PET-OMAD-S (machine-learned potential) predicts that MoW2TaN4 in P3m1, no. 156 has a V/N of 11.9 A^3/atom.

SevenNet-l3i5 (machine-learned potential) gives PbTlCl2Br in Pmma, no. 51 (remark: without LO-TO splitting) a maximum zone-center phonon frequency (no LO-TO splitting) of 175 cm⁻¹.

HSEsol predicts that Y2InGaO6 in P-6m2 (at 4 GPa) has a calculated min. direct gap of 4.299 eV.

DFT (PBEsol) gives Nb3HfCN3 in Amm2, no. 38 a crystal density of 9.756 g/cc, an average distance from each atom to its closest neighbor of 2.186 Å, a lattice parameter along the a axis of 3.124 Å, a unit-cell parameter b of 6.264 Å, a lattice parameter c of 8.893 Å and an average of the 6 shortest interatomic distances from the Nb site of 2.219 Å.

SevenNet-l3i5 (machine-learned potential) gives Ba2Sb2O5 in P21/c a formation energy from the elements of -2.05 eV atom⁻¹.

MS2 predicts that MnCl2 in P-3m1, no. 164 (cell parameters taken from NiCl2) has a largest single-site spin moment (m_max) of 4.467 μ_B.

SevenNet-0 (machine-learned potential) gives ordered CsI0.5Br0.5 in Fm-3m, no. 225 (remark: without LO-TO splitting) a maximum zone-center phonon frequency (no LO-TO splitting) of 51 cm⁻¹.

GFN1-xTB (tight binding) gives GaP in R-3m, no. 166 (remark: without LO-TO splitting) a maximum zone-center phonon frequency (no LO-TO splitting) of 393 cm⁻¹. In the lab, GaP (F-43m) shows a highest zone-centre phonon of 364.8 cm⁻¹ (far-infrared ellipsometry).

DFT (PBE) predicts that TiAl2BaO6 in P4/mmm, no. 123 has a calculated min. direct gap of 0.819 eV.

DFT-LDA gives Sb2S3 in C2/m a V/N of 22.9 A^3/atom. As measured, Sb2S3 (Pnma) has a volume of 24.25 Å³/atom (diffraction).

r2SCAN+SOC predicts that a two-dimensional structure of GeF4 has an effective mass of electrons of 0.71 m_e.

DFT (PBEsol) predicts that ordered Ti0.5Hf0.5O2 in F-43m, no. 216 (remark: without LO-TO splitting) has a maximum zone-center phonon frequency (no LO-TO splitting) of 991 cm⁻¹.